Computed values

Calculations on Cu4As6N12O in No. 217 (at a pressure of 6 GPa) with DFT (PBEsol) yield a volume of 12.2 Å³/atom.
Calculations on Sn3Hg3Se2Te4 in No. 12 (C2/m ordered phase, 33% dissimilar pairs) with DFT (PBEsol) yield a volume of 27.3 Å³/atom.
Calculations on ScTeCl in Pmmn with rev-vdW-DF2 yield a volume of 28.4 Å³/atom.
Calculations on omega-Mo with SCAN yield a volume of 15.9 Å³/atom. When Mo (Im-3m) is measured, the volume is 15.59 Å³/atom (diffraction).
With r²SCAN+D3(BJ), we obtain for C8H10ClN3O in P-1 (at 0.5 GPa) a volume of 9.6 Å³/atom. As measured, C8H10ClN3O (P-1) at ambient pressure has a volume of 10.06 Å³/atom (150 K, diffraction).
Calculations on KNaTa2O6 in No. 38 ((001)-plane biaxial strain: +4.5%) with DFT (PBEsol) yield a volume of 13.2 Å³/atom.
With MACE-MPA-0 (machine-learned potential), we obtain for CrNi6Sb in No. 123 ([110] axis strained uniaxially by +0.8%) a volume of 12.1 Å³/atom.
Calculations on cubic perovskite AlBiO3 in No. 221 with PET-OMat-S (machine-learned potential) yield a volume of 10.9 Å³/atom.
Calculations on cubic AlAs ((001)-plane biaxial strain: -2%) with AM05 yield a volume of 22.5 Å³/atom. Experimentally, unstrained AlAs (F-43m) has a volume of 22.67 Å³/atom (diffraction).
With r²SCAN+D3(BJ), we obtain for Bi2Sb2STe5 in No. 10 a volume of 32.5 Å³/atom.
With PET-MAD-S 1.6 (machine-learned potential), we obtain for Ti3Ru2Ir in No. 139 (I4/mmm ordered phase, 56% dissimilar pairs) a volume of 14.7 Å³/atom.
With DFT (r2SCAN), we obtain for ZrIr3Ge4 in No. 6 a volume of 16.8 Å³/atom.